Crystal  Space group  Method  Result  lab value
TcI3Br  P2_1/m  r2SCAN+rVV10 shifted to the HSE06 gap  refractive index n (λ → ∞) 3.02; electronic contribution to the dielectric constant 9.12; optical constant n at 589 nm 3.58; long-wavelength birefringence 0.334; birefringence at 589 nm 0.324; direct optical absorption onset E_onset at 1 μm⁻¹ 1.25 eV  -
InZn2NaTe4  I-42m  r2SCAN+rVV10 shifted to the HSE06 gap  refractive index n (λ → ∞) 2.64; electronic contribution to the dielectric constant 6.96; optical constant n at 589 nm 3.05; long-wavelength birefringence 0.030; birefringence at 589 nm 0.068; direct optical absorption onset E_onset at 1 μm⁻¹ 1.97 eV  -
CsHf2Br9  P2/c  r2SCAN+rVV10 shifted to the HSE06 gap  refractive index n (λ → ∞) 1.96; electronic contribution to the dielectric constant 3.85; optical constant n at 589 nm 2.02; long-wavelength birefringence 0.010; birefringence at 589 nm 0.011; Vd 21  -
RuAg2TlCl8  P2/m  r2SCAN+rVV10 shifted to the HSE06 gap  refractive index n (λ → ∞) 2.41; electronic contribution to the dielectric constant 5.83; optical constant n at 589 nm 3.08; long-wavelength birefringence 0.369; birefringence at 589 nm 1.368; direct optical absorption onset E_onset at 1 μm⁻¹ 1.89 eV  -
TcFrF8  P4/nmm  r2SCAN shifted to the HSE06 gap + spin-orbit coupling  refractive index n (λ → ∞) 1.78; electronic contribution to the dielectric constant 3.16; optical constant n at 589 nm 1.84; long-wavelength birefringence 0.035; birefringence at 589 nm 0.024; direct optical absorption onset E_onset at 1 μm⁻¹ 2.96 eV  -
UNaRb2Br6  P2_1/c  r2SCAN+U shifted to the HSE06 gap  refractive index n (λ → ∞) 1.74; electronic contribution to the dielectric constant 3.04; optical constant n at 589 nm 1.79; long-wavelength birefringence 0.004; birefringence at 589 nm 0.004; Vd 18  -
(C10H10N2)(C4O4)  P-1  r2SCAN+rVV10 shifted to the HSE06 gap  refractive index n (λ → ∞) 1.84; electronic contribution to the dielectric constant 3.38; optical constant n at 589 nm 1.89; long-wavelength birefringence 0.562; birefringence at 589 nm 0.628; Vd 20  -
AmU2O6  P2  r2SCAN+U shifted to the HSE06 gap  refractive index n (λ → ∞) 2.68; electronic contribution to the dielectric constant 7.17; optical constant n at 589 nm 2.17; long-wavelength birefringence 0.288; birefringence at 589 nm 0.516; direct optical absorption onset E_onset at 1 μm⁻¹ 1.28 eV  -
CaMn2Sb2  P-3m1  r2SCAN+rVV10 shifted to the HSE06 gap  refractive index n (λ → ∞) 3.11; electronic contribution to the dielectric constant 9.67; optical constant n at 589 nm 3.87; long-wavelength birefringence 0.121; birefringence at 589 nm 0.340; direct optical absorption onset E_onset at 1 μm⁻¹ 1.94 eV  -
Y2DyRb3Se6  C2/m  r2SCAN+rVV10 shifted to the HSE06 gap  refractive index n (λ → ∞) 2.25; electronic contribution to the dielectric constant 5.07; optical constant n at 589 nm 2.39; long-wavelength birefringence 0.098; birefringence at 589 nm 0.135; Vd 12  -
iridium disulfide (IrS2)  Pnma  r2SCAN shifted to the HSE06 gap  refractive index n (λ → ∞) 3.71; electronic contribution to the dielectric constant 13.8; optical constant n at 589 nm 4.45; long-wavelength birefringence 0.353; birefringence at 589 nm 0.680; direct optical absorption onset E_onset at 1 μm⁻¹ 1.35 eV  -
WLaBa2O6  P2_1/c  r2SCAN+U shifted to the HSE06 gap  refractive index n (λ → ∞) 2.23; electronic contribution to the dielectric constant 4.98; optical constant n at 589 nm 2.06; long-wavelength birefringence 0.045; birefringence at 589 nm 0.132; direct optical absorption onset E_onset at 1 μm⁻¹ 1.55 eV  -
Mg2AgCs2F7  I4/mmm  r2SCAN shifted to the HSE06 gap  refractive index n (λ → ∞) 1.53; electronic contribution to the dielectric constant 2.35; optical constant n at 589 nm 1.54; long-wavelength birefringence 0.002; birefringence at 589 nm 0.002; Vd 81  -
strontium cobaltite (SrCoO3)  C222_1  r2SCAN+U shifted to the HSE06 gap  refractive index n (λ → ∞) 2.67; electronic contribution to the dielectric constant 7.13; optical constant n at 589 nm 3.19; long-wavelength birefringence 0.256; birefringence at 589 nm 0.387; direct optical absorption onset E_onset at 1 μm⁻¹ 2.32 eV  -
InRb3O3  C2/m  r2SCAN shifted to the HSE06 gap  refractive index n (λ → ∞) 1.73; electronic contribution to the dielectric constant 3.01; optical constant n at 589 nm 1.78; long-wavelength birefringence 0.055; birefringence at 589 nm 0.065; Vd 21  -
CsKCdH4  Cmcm  r2SCAN shifted to the HSE06 gap  refractive index n (λ → ∞) 1.71; electronic contribution to the dielectric constant 2.94; optical constant n at 589 nm 1.76; long-wavelength birefringence 0.020; birefringence at 589 nm 0.021; Vd 21  -
lithium ferrite (LiFe5O8)  P4_332  r2SCAN+U shifted to the HSE06 gap  refractive index n (λ → ∞) 2.22; electronic contribution to the dielectric constant 4.94; optical constant n at 589 nm 2.34; Vd 13; direct optical absorption onset E_onset at 1 μm⁻¹ 3.53 eV; calculated offset of the absorption onset above the band gap 0.46 eV  -
In2Li2Te3S  C2  r2SCAN+rVV10 shifted to the HSE06 gap  refractive index n (λ → ∞) 2.51; electronic contribution to the dielectric constant 6.32; optical constant n at 589 nm 2.80; long-wavelength birefringence 0.032; birefringence at 589 nm 0.091; direct optical absorption onset E_onset at 1 μm⁻¹ 2.37 eV  -
MnVAsO6  P-31c  r2SCAN+U shifted to the HSE06 gap  refractive index n (λ → ∞) 2.52; electronic contribution to the dielectric constant 6.35; optical constant n at 589 nm 3.09; long-wavelength birefringence 0.154; birefringence at 589 nm 0.028; direct optical absorption onset E_onset at 1 μm⁻¹ 1.61 eV  -
Cs2Au2Se3  C2/c  r2SCAN+rVV10 shifted to the HSE06 gap  refractive index n (λ → ∞) 2.39; electronic contribution to the dielectric constant 5.73; optical constant n at 589 nm 2.68; long-wavelength birefringence 0.225; birefringence at 589 nm 0.396; direct optical absorption onset E_onset at 1 μm⁻¹ 2.40 eV  -
zinc sulfide (ZnS)  P3m1  r2SCAN shifted to the HSE06 gap  refractive index n (λ → ∞) 2.28; electronic contribution to the dielectric constant 5.21; optical constant n at 589 nm 2.37; long-wavelength birefringence 0.002; birefringence at 589 nm 0.003; Vd 20  ZnS (F-43m): refractive index 2.364 (at 600 nm, minimum deviation in a prism); ZnS (wurtzite, P63mc): size of the birefringence 0.02; ZnS (zincblende, F-43m): electronic permittivity 5.14
CoNaF6  R-3m  r2SCAN+U shifted to the HSE06 gap  refractive index n (λ → ∞) 1.93; electronic contribution to the dielectric constant 3.72; optical constant n at 589 nm 2.09; long-wavelength birefringence 0.044; birefringence at 589 nm 0.051; Vd 6.2  -
In2F3  C2/m  r2SCAN shifted to the HSE06 gap  refractive index n (λ → ∞) 2.07; electronic contribution to the dielectric constant 4.27; optical constant n at 589 nm 2.25; long-wavelength birefringence 0.165; birefringence at 589 nm 0.233; direct optical absorption onset E_onset at 1 μm⁻¹ 2.67 eV  -
C6H5IO  P2_1/c  r2SCAN+rVV10 shifted to the HSE06 gap  refractive index n (λ → ∞) 1.97; electronic contribution to the dielectric constant 3.90; optical constant n at 589 nm 2.05; long-wavelength birefringence 0.085; birefringence at 589 nm 0.105; Vd 17  -